Calculated properties

K$_4$CaSnSe$_2$Te$_2$ (Pm) / r2SCAN meta-GGA / electron band mass 0.54 m₀
Cd$_2$MgHg$_2$ZnS$_6$ (Cm), -1% biaxial strain in the (001) plane / r2SCAN meta-GGA / volume 24 Å³/atom
SnPbGe$_3$Si$_3$ (Pm), +1% biaxial strain in the (001) plane / r2SCAN meta-GGA (remark: without LO-TO splitting) / highest Γ-point phonon frequency 386 cm⁻¹
CN (Pnnm), -1.5% biaxial strain in the (010) plane / HSE06 hybrid DFT / longest C–neighbour distance in the first coordination sphere 1.584 Å / strain along the (010) plane normal 0.849 %
Mg2Pb3 (R-3m), +3.6% shear strain between [0001] and [11-20] / DFT (PBEsol) (remark: doubtful) / near-Fermi-level density of states (DOS, window half-width ≈ 0.2 eV) 0.490 states/eV per atom
Al$_3$InSi$_2$S$_2$ (C2) / PET-MAD-S 1.6 (machine-learned potential) / incompressibility 65 GPa
Sr$_2$CoZnO$_2$Se$_2$ (P3m1) / HSE06 hybrid DFT (remark: not the ground state) / lowest zone-center optical phonon frequency (negative if imaginary) 53.80 cm⁻¹
1T-PtS$_2$, +3.38% shear strain between [1-100] and [0001] / r²SCAN+D3(BJ) (remark: without LO-TO splitting) / highest Γ-point phonon frequency 346 cm⁻¹ [measured: PtS2 (P-3m1): highest zone-centre phonon = 343 cm⁻¹ (film, Raman)]